Computed values

NbIrCo in P63/mmc / r²SCAN / E_f: -0.38 eV per atom
Cu2HfSe3 in P21/m / HSE06+D3(BJ) (remark: doubtful: it includes the strain energy of another functional's geometry) / E_f: -0.80 eV per atom
Y8C2SeS3 in C2/m / PET-OMAD-S (machine-learned potential) / E_f: -1.36 eV per atom
YSc2Cu in Cmcm / PBEsol / E_f: -0.11 eV per atom
WGe2 (tungsten digermanide) in P6222 / optB88-vdW / E_f: 0.23 eV per atom
ScGeSbTe4 in Cm / PBEsol / E_f: -0.40 eV per atom
Ga4NbVP2O16 in I-4 / r²SCAN / E_f: -2.35 eV per atom
TiV7O16 in P1 / WC (remark: doubtful: it includes the strain energy of another functional's geometry) / E_f: -2.59 eV per atom
Sc3Hf2ZrIr6 in Cmmm / r²SCAN / E_f: -1.04 eV per atom
La8Al2Ge in C2/m / LDA (remark: doubtful: it includes the strain energy of another functional's geometry) / E_f: -0.25 eV per atom
Y3Sn7 in Cmmm / PBEsol / E_f: -0.65 eV per atom
SrMg2Ti2O7 in Cm / HSE06 / E_f: -3.03 eV per atom
Sc2InAlN4 in P4mm / PET-OMat-S (machine-learned potential) / E_f: -1.12 eV per atom
RbSb in P212121 / r²SCAN / E_f: -0.58 eV per atom [experimental value: formation enthalpy = -100 kJ/mol (298.15 K, National Bureau of Standards selected value)]
ScHfTe4 in P2/m, sheet, 1 layer / r²SCAN (remark: doubtful: it includes the strain energy of another functional's geometry) / E_f: -1.02 eV per atom
Nb2IrS6 in C2/m, sheet, 1 layer / r²SCAN+D3(BJ) / E_f: -0.92 eV per atom
CdSiP2 in I-42d / LDA / E_f: -0.20 eV per atom [experimental value: formation enthalpy = -108.8 kJ/mol]
Mn3FeC4 in Pmm2 / HSE06 (remark: doubtful: the cell isn't fully relaxed) / E_f: 0.66 eV per atom
Sr2Ca2MgCdP4 in Cm / PET-OMat-S (machine-learned potential) / E_f: -1.01 eV per atom
Ti2HfMoC4 in C2/m / r²SCAN+SOC (remark: doubtful: it includes the strain energy of another functional's geometry) / E_f: -0.81 eV per atom
LaYMg6 in P4/mmm / r²SCAN+D3(BJ) / E_f: -0.12 eV per atom
Ba2Y2AgAuTe6 in Amm2 / LDA (remark: doubtful: it includes the strain energy of another functional's geometry) / E_f: -1.24 eV per atom
Ba5As2 in C2/c / HSE06 / E_f: -0.84 eV per atom
MgIn2As2 in P63/mmc / r²SCAN+rVV10+SOC (remark: doubtful: it includes the strain energy of another functional's geometry) / E_f: -0.40 eV per atom
YPtPdIn in F-43m / r²SCAN+SOC / E_f: -0.94 eV per atom
Pb6Sn6S8TeSe3 in Cm / r²SCAN (remark: doubtful: it includes the strain energy of another functional's geometry) / E_f: -0.51 eV per atom
Ga3Al3Sb2PAs3 in Cm / LDA / E_f: -0.32 eV per atom
K4OBr2 in I4/mmm / PBEsol / E_f: -1.53 eV per atom
HfTaN2 in P-3m1 / HSE06 (remark: doubtful: it includes the strain energy of another functional's geometry) / E_f: -1.11 eV per atom
YNbAsO in P4/nmm / PBEsol / E_f: -1.96 eV per atom
Pt8Al in I4/mmm / PET-OMat-S (machine-learned potential) / E_f: -0.32 eV per atom
InBiS in C2/m, sheet, 1 layer / optB88-vdW (remark: doubtful: it includes the strain energy of another functional's geometry) / E_f: -0.27 eV per atom